[hybrid DFT (HSE06)] PSi (Cm): calculated band gap = 0.9 eV [experiment: PSi (Cmc21): band gap 1.71 eV]
[hybrid DFT (HSE06)] IrLaZn (P-6m2), uniaxial strain ε = +0.8% along [1-100]: lowest optical phonon at the zone centre (negative if imaginary) = 61.41 cm⁻¹
[hybrid DFT (HSE06)] AlGePt₅ (P4/mmm): volume = 15 Å³/atom
[DFT (r2SCAN)] NbO₉VW (P3m1) (remark: doubtful): mean distance from the V site to its 6 nearest neighbours = 1.874 Å